Simulation summary

According to r²SCAN, Ag6GeSO8 (I41/amd) has a mean atomic volume of 14 Å^3/atom. In the lab, it shows a volume of 14.42 Å³/atom (diffraction).